At the HSE06@PBE level, AlIn3P4 (space group P-43m) shows a theoretical band-gap energy of 1.7 eV. Experiment gives AlIn3P4 (alloy, P63mc) a band gap of 2.05 eV (nanostructure, 300 K, cathodoluminescence).